Computed values

Al3ScO6 (space group R-3) was studied in LAK, where its volume equals 9.8 Å³/atom.
Within PET-OMat-S (machine-learned potential), Ga2Mo5C3 (space group No. 166) is found to have a volume of 12.8 Å³/atom.
Si5Ge4Sn (space group No. 44) was studied in r2SCAN meta-GGA, where its volume equals 22.4 Å³/atom.
Sn2NiAg5 (space group No. 160) was studied in r2SCAN meta-GGA, where its volume equals 17.8 Å³/atom.
Within PBEsol+U, NaIO3 (space group Pm-3m) is found to have a volume of 13.9 Å³/atom. Experimentally, NaIO3 (Pna21) has a volume of 14.94 Å³/atom (diffraction).
In2Zr5C3 (space group No. 166) was studied in r2SCAN meta-GGA, where its volume equals 17.4 Å³/atom.
Within PBEsol+D3, monosilane (space group No. 15) (remark: doubtful: it relaxed to a cell whose proportions differ from the given one's by over 8%) is found to have a volume of 11.1 Å³/atom.
Within MACE-MPA-0 (machine-learned potential), PtPdSi2 (space group P21/m) (-2% biaxial strain in the (100) plane) is found to have a volume of 14.7 Å³/atom.
Within PET-OMat-S (machine-learned potential), SnNiCu2 (space group No. 129) is found to have a volume of 13.9 Å³/atom. Experiment gives SnNiCu2 (Fm-3m) a volume of 13.26 Å³/atom (diffraction).
molybdic oxide (space group No. 113) was studied in r2SCAN meta-GGA, where its volume equals 14.2 Å³/atom. When MoO3 (Pnma) is measured, the volume is 12.68 Å³/atom (293 K, diffraction).
Pb2In2S3Po2 (space group P-3m1) (+1.6% biaxial strain in the (0001) plane) was studied in r2SCAN+rVV10, where its volume equals 28.8 Å³/atom.
sodium tetrathiotantalate (space group No. 121) was studied in DFT (PBEsol), where its volume equals 27.9 Å³/atom.
Within DFT (PBEsol), HfTa2VO8 (space group C222) (at 9 GPa) is found to have a volume of 12.0 Å³/atom.
Within DFT (PBEsol), InGaS3 (space group P61) (+2% biaxial strain in the (0001) plane) is found to have a volume of 24.0 Å³/atom.
ZnLiNaO2 (space group No. 156) (-3.6% uniaxial deformation along [0001]) was studied in DFT (PBEsol), where its volume equals 10.6 Å³/atom.
MnY2S4 (space group No. 227) (+1% uniaxial deformation along [001]) was studied in DFT (PBEsol), where its volume equals 23.4 Å³/atom.
Within PET-OMat-S (machine-learned potential), Al5RhCo (space group No. 160) is found to have a volume of 14.7 Å³/atom.
Cd3STe2 (space group P3m1) was studied in PET-OMAD-S (machine-learned potential), where its volume equals 30.9 Å³/atom.
GaTa2C MAX phase (space group No. 194) (+0.75% uniaxial deformation along [1-100]) was studied in DFT (PBEsol), where its volume equals 14.1 Å³/atom.
Within rev-vdW-DF2, 2H-tungsten telluride (space group No. 194) (pressure: 4 GPa) is found to have a volume of 23.6 Å³/atom.
Within r2SCAN+rVV10, ReWNb2S8 (space group No. 25) is found to have a volume of 18.6 Å³/atom.
BiIn5Au6 (space group No. 155) (+3% uniaxial deformation along [1-100]) was studied in PET-OMAD-S (machine-learned potential), where its volume equals 22.5 Å³/atom.
Within r2SCAN meta-GGA, Ga2MoTi2 (space group No. 127) is found to have a volume of 15.7 Å³/atom.
GaCd2AgS2Se2 (space group No. 8) was studied in HSE06 hybrid DFT, where its volume equals 25.4 Å³/atom.